Computed values

In3Mg3Y2 (Pmmm) by r2SCAN → volume 24 Å3/atom
MnW3B3 (Cmcm) by r2SCAN → volume 10 Å3/atom
NpNi2Si2 (I4/mmm) by r2SCAN → volume 15 Å3/atom
RhNiKBr6 (P312) by r²SCAN+U+rVV10 → volume 29 Å3/atom
Sn2Zn4La3 (C2/m) by r2SCAN → volume 25 Å3/atom
Au2TiZr5 (P-4m2) by r2SCAN → volume 20 Å3/atom
Ga7Pd5Ca (Imm2) by r2SCAN → volume 16 Å3/atom
PdSbAs2 (C2/m) by r2SCAN → volume 21 Å3/atom
Ni5Fe (C2/m) by r2SCAN → volume 11 Å3/atom
CuYF5 (C2/c) by r2SCAN → volume 14 Å3/atom
Ti2MgS4 (C2/m) by r2SCAN → volume 18 Å3/atom
PdRhFe (I4mm) by r2SCAN → volume 14 Å3/atom
NiCu5Zn2 (Pbam) by r2SCAN → volume 12 Å3/atom
Cu3Na4CsF12 (Im-3) by r2SCAN → volume 14 Å3/atom
C7H4O2ClF (P-1) by r²SCAN+rVV10 → volume 11 Å3/atom [lab value: volume 11.02 Å³/atom (100 K, diffraction)]
AlNbTiC (P63mc) by r2SCAN → volume 14 Å3/atom
ZrTm3Na3S8 (R-3m) by r2SCAN → volume 23 Å3/atom
CuAgNa2Cl4 (Pmn21) by r²SCAN+rVV10 → volume 21 Å3/atom
MnRbCsF6 (F-43m) by r²SCAN+U → volume 19 Å3/atom
AuBaSe2 (P4mm) by r²SCAN+rVV10 → volume 28 Å3/atom
Tl2CeSbS4 (Imma) by r²SCAN+rVV10 → volume 27 Å3/atom
CdNa6Br6Cl2 (Fm-3m) by r²SCAN+rVV10 → volume 26 Å3/atom
DyBaLiTe3 (Cmcm) by r²SCAN+rVV10 → volume 32 Å3/atom
C21H15FO2 (P21) by r²SCAN+rVV10 → volume 9 Å3/atom